DFT results

Within PBE, rhombohedral LiO3Br (R3m) is found to have a lowest q = 0 optical phonon frequency ν_opt (minus sign if imaginary) of -95.00 cm⁻¹.
c-boron arsenide (+3.6% uniaxial strain parallel to [111]) was studied in PBEsol, where its atomic volume equals 14.0 Å³ per atom. Measurements on unstrained BAs (F-43m) find a volume of 13.63 Å³/atom (diffraction).
Within SevenNet-0 (machine-learned potential), cubic PdIn (Pm-3m) (remark: without LO-TO splitting) is found to have a highest optical phonon frequency at Γ of 111 cm⁻¹.
NbMoCo6 (P-6m2) was studied in r²SCAN, where its computed band gap Eg equals 0.00 eV.
TiCl2 (Fm-3m) was studied in revPBE, where its maximum local spin moment equals 1.502 μB.
Within MACE-MPA-0 (machine-learned potential), rock-salt cadmium sulfide is found to have an atomic volume of 20.9 Å³ per atom. Experiment gives CdS (F-43m) a volume of 24.81 Å³/atom (diffraction).
Within r²SCAN, cubic SrLi (Pm-3m) is found to have a bulk resistivity at room temperature of 11.6 μΩ·cm.
rhombohedral W4Mo (R-3m) was studied in PBEsol, where its phonon-limited in-plane resistivity ρab at room temperature equals 5.454 μΩ·cm, its 300 K lattice-scattering resistivity along c equals 5.409 μΩ·cm, its electron-phonon coupling parameter equals 0.304 and its electron mean free path (EMFP) at room temperature equals 15.83 nm.
Within PBEsol, K4I3Cl (Pm-3m) is found to have a CBM effective mass of 0.35 mₑ.
Within r²SCAN, cubic Rb2NaRhF6 (Fm-3m) (at the lattice parameters of K2NaRhF6) (remark: doubtful) is found to have a harmonic mean of the directional hole effective masses of 6.620 mₑ.
rhombohedral indium oxyfluoride (R-3m) was studied in PBEsol, where its Voigt–Reuss–Hill shear modulus equals 45.10 GPa, its polycrystalline Young's modulus (Hill) equals 123.7 GPa, its elastic constant C11 equals 237.8 GPa, its elastic constant C12 equals 123.5 GPa and its elastic constant C13 equals 137.3 GPa.
Within GW (G₀W₀@PBE), rock-salt calcium sulfide (biaxial ε∥ = -1.5%, (001) plane) is found to have a computed smallest direct gap of 4.853 eV. Experimentally, unstrained CaS (NaCl structure, Fm-3m) has a smallest direct gap of 5.34 eV (2 K, at X).
tetragonal scandium tantalate (I-4m2) was studied in MACE-MPA-0 (machine-learned potential) (remark: without LO-TO splitting), where its highest optical phonon frequency at Γ equals 643 cm⁻¹.
Within PBEsol, tetragonal silver gallium telluride (I-42d) (remark: doubtful) is found to have an atomic volume of 29.8 Å³ per atom. Measurements on it find a volume of 29.51 Å³/atom (diffraction).
InAlO3 (R3m) (-2.4% biaxial strain in the (0001) plane) was studied in MACE-MPA-0 (machine-learned potential), where its E_strain equals 14.19 meV/atom and its mean in-plane stress (negative in compression) equals -8.783 GPa.
rhombohedral RbO3F (R3m) was studied in GW (G₀W₀@PBE), where its computed smallest direct gap equals 5.435 eV.
Within PBEsol, trigonal ScInAlN3 (P3m1) (+2% uniaxial strain parallel to [0001]) is found to have a bulk elastic modulus of 201 GPa.
Within PBEsol, tetragonal TiSi2C3 (I-4m2) (biaxial ε∥ = -1%, (001) plane) is found to have a computed band gap Eg of 0.73 eV.
cubic ScCu (Pm-3m) (at the lattice parameters of ScAu) was studied in PBEsol, where its bulk elastic modulus equals 54 GPa.
CdCl2 (R-3m) (+0.8% uniaxial strain along [11-20]) was studied in PET-MAD-S 1.6+D3(BJ) (machine-learned potential) (remark: without LO-TO splitting), where its highest optical phonon frequency at Γ equals 234 cm⁻¹.
α-hafnium (pressure: 4.5 GPa) was studied in PBEsol (remark: without LO-TO splitting), where its highest optical phonon frequency at Γ equals 119 cm⁻¹.
cubic RbNa3Br4 (Pm-3m) was studied in PBEsol, where its atomic volume equals 30.7 Å³ per atom.
Within r²SCAN, antiperovskite La3AlN (Pm-3m) (at the lattice parameters of La3InN) is found to have a D(E) averaged from about 0.2 eV below to about 0.2 eV above EF of 0.446 states/eV per atom, a Voigt–Reuss–Hill shear modulus of 43.35 GPa, a polycrystalline Young's modulus (Hill) of 105.9 GPa, an elastic constant C11 of 125.8 GPa, an elastic constant C12 of 32.04 GPa and an elastic constant C44 of 41.14 GPa.
Within BLYP+D3(BJ), trigonal NaLi5Sb2 (P3m1) is found to have a harmonic mean of the directional hole effective masses of 0.522 mₑ and a ΔE_mix vs. P63/mmc Na3Sb and P63/mmc Li3Sb of 20.34 meV/atom.
Heusler ScAg2In was studied in PBEsol, where its ΔHf equals -0.36 eV/atom.
tetragonal titanium disilicide (I4/mmm) was studied in PBEsol, where its computed band gap Eg equals 0.00 eV. As measured, TiSi2 (face-centred orthorhombic, Fddd) has a band gap of 0 eV (a metal, no gap).
AlB2-type TiB2 (P6/mmm) (+2% biaxial strain in the (0001) plane, other dimensions held) was studied in PBEsol (remark: without LO-TO splitting), where its highest optical phonon frequency at Γ equals 820 cm⁻¹.
tetragonal VTaO4 (I-4m2) was studied in PBE (remark: doubtful: it includes the strain energy of another functional's geometry), where its ΔHf equals -2.56 eV/atom.
Within PET-OMat-S (machine-learned potential), fluorite-type strontium fluoride is found to have a lowest q = 0 optical phonon frequency ν_opt (minus sign if imaginary) of 199.5 cm⁻¹, a κl,avg (300 K) of 6.098 W m-1 K-1 and a mean phonon thermal conductivity κph at room temperature, excluding phonon-isotope scattering of 6.104 W m-1 K-1. Experiment gives it a thermal conductivity of 9.035 W/(m K) (300 K).
Within PBEsol, rhombohedral cadmium cyanamide (R-3m) is found to have a lowest q = 0 optical phonon frequency ν_opt (minus sign if imaginary) of 192.9 cm⁻¹, a phonon thermal conductivity perpendicular to the c-axis at room temperature of 5.387 W m-1 K-1 and a mean phonon thermal conductivity κph at room temperature, excluding phonon-isotope scattering of 6.256 W m-1 K-1.
tetragonal K2CuBr4 (P4/mmm) was studied in PBEsol (remark: doubtful), where its lattice constant a equals 7.305 Å.
Within RPBE, cubic boron nitride (F-43m) (pressure: 2 GPa) is found to have a harmonic mean of the directional hole effective masses of 0.533 mₑ.